orthorhombic LaY₂RhPd₂Sn₃ (010) surface in Amm2, 12.9 Å thin film; PBEsol; theoretical band-gap energy 0.00 eV
monoclinic germanium selenide in C2/m; r2SCAN+rVV10; volume 23.7 Å³ per atom [experiment: GeSe (Pnma): volume 22.57 Å³/atom (diffraction)]
tetragonal Pd₅Ni in P4/mmm; PBEsol+DMFT; largest paramagnetic-state d-shell local moment at long times 0.699 μB; largest instantaneous d-shell magnetic moment 1.072 μB; quasiparticle mass renormalization 1.543
hexagonal Zr₅Pb₃Te in P6₃/mcm, neutral Pb vacancy defect, 36-atom simulation cell; PBEsol; near-Fermi-level density of states (DOS, window half-width ≈ 0.4 eV) 0.635 states/eV per atom
L12 TaCo₃, Ta-site Pb, 1 of 8 replaced; r2SCAN+rVV10; near-Fermi-level density of states (DOS, window half-width ≈ 0.4 eV) 0.874 states/eV per atom
monoclinic Sb₄O₅Cl₂ in P2₁/c; HSE06; theoretical largest energy gap near the Fermi level 3.727 eV; theoretical HOMO-LUMO energy gap ΔE_HL 3.727 eV [experiment: band gap 3.4 eV (powder, UV-vis absorption edge)]
Y2PtAl in P4/mmm; PBEsol; near-Fermi-level density of states (DOS, window half-width ≈ 0.4 eV) 0.483 states/eV per atom
scheelite-type calcium molybdate in I4₁/a, Ca-site K, 1 of 4 replaced; r2SCAN+rVV10; substitution energy E_sub 6.03 eV
C14 Be₂W in P6₃/mmc; PBEsol; near-Fermi-level density of states (DOS, window half-width ≈ 0.4 eV) 0.246 states/eV per atom
V2AlN in R-3m, neutral V-on-Al antisite, 28-atom cell, from the pure elements; rMS-RPBEl (remark: doubtful: it includes the strain energy of another functional's geometry); E_form -0.36 eV
monoclinic BiPTe₃ in C2/m; rev-vdW-DF2; formation energy per atom 0.00 eV/atom
orthorhombic Sc₂InAlN₄ in Pmm2, N-site C (site 1 of 8), dopant: C, 6.25%; r²SCAN (remark: doubtful: the moment doesn't fit the electron count, so bands are partly filled on this k-mesh); cell spin magnetic moment 0.875 μB; max. atomic spin moment m_s 0.242 μB
hexagonal HfNiGe in P6₃mc; PET-OMat-S (machine-learned potential); volume 15.7 Å³ per atom
triclinic In₇PAs₄Sb₂ in P1, neutral As antisite on the Sb site (site 1 of 2), 28-atom simulation cell; PBEsol; theoretical HOMO-LUMO energy gap ΔE_HL 0.000 eV
hexagonal Ca₃N in P6₃/mcm, N-site O, 1 of 6 replaced; HSE06; near-Fermi-level density of states (DOS, window half-width ≈ 0.4 eV) 0.418 states/eV per atom
monoclinic RbBS₃ (001) surface in P2₁/c, 11.2 Å thin film; HSE06; ⟨d_NN⟩ 2.181 Å; slab thickness between the outermost nuclei 11.16 Å; shortest nearest-neighbor distance 1.730 Å
rhombohedral ScPt₂Zn₂Ga₂ (0001) surface in R3̄m, 6.9 Å thin film; LDA (VWN); near-Fermi-level density of states (DOS, window half-width ≈ 0.2 eV) 0.529 states/eV per atom
tetragonal Zn₂SnSe₄ in I4̄2m, neutral Se vacancy defect, 35-atom supercell, elemental reference states; r²SCAN; E_form 1.90 eV
tetragonal MgY₂ in P4/mmm; optB88-vdW; near-Fermi-level density of states (DOS, window half-width ≈ 0.4 eV) 1.319 states/eV per atom
cubic AuSnSb in F4̄3m, neutral Cu interstitial, 24-atom simulation cell; SCAN+rVV10; near-Fermi-level density of states (DOS, window half-width ≈ 0.4 eV) 0.361 states/eV per atom
orthorhombic CuSn₂ in Pnma; HISS+SOC; near-Fermi-level density of states (DOS, window half-width ≈ 0.4 eV) 0.327 states/eV per atom
trigonal InGaPSb (112̄0) surface in P3m1, 6.3 Å thin film; r²SCAN; E_vac − E_CBM 4.60 eV
monoclinic MgCd₄HgTe₆ in Cm, neutral interstitial Mg, 36-atom simulation cell; r²SCAN; maximum host-atom displacement 2.765 Å
trigonal Ta₂Sn₂S₇Se in P3m1, S-site P (site 1 of 7), 1 of 28 replaced; HSE06+D3(BJ); substitution energy E_sub 2.27 eV
rhombohedral Bi₂AsTe in R3̄m; PBEsol; compression modulus 61 GPa
NbRh in P21/m, (010) surface, 9.1 Å film; PET-OMAD-S (machine-learned potential); surface energy per unit area 2.24 J/m2
orthorhombic HgZn₂S₃ (100) surface in Imm2, 7.8 Å thin film; EV93; ionization potential 5.62 eV
cubic Y₂ZnIn (110) surface in Fm3̄m, 7.7 Å thin film; r2SCAN+SOC; workfunction 3.74 eV
trigonal HfNbMo₂N₄ in P3m1, neutral Nb vacancy defect, 32-atom simulation cell; PBEsol; near-Fermi-level density of states (DOS, window half-width ≈ 0.4 eV) 0.455 states/eV per atom
Y2ScAg in P4/mmm, (110) surface, 4.9 Å film; PBEsol; near-Fermi-level density of states (DOS, window half-width ≈ 0.2 eV) 1.764 states/eV per atom
Sc2CrIr5B2 in P4/mbm, Mo substituting for Cr, 1 in 4; r²SCAN; near-Fermi-level density of states (DOS, window half-width ≈ 0.4 eV) 0.370 states/eV per atom; electron spin polarization in an energy window around E_F 44.17 %; cell spin magnetic moment 9.836 μB; max. atomic spin moment m_s 3.074 μB
orthorhombic AgCuAu₂Sn₂ (100) surface in Immm, 6.0 Å thin film; WC; workfunction 4.42 eV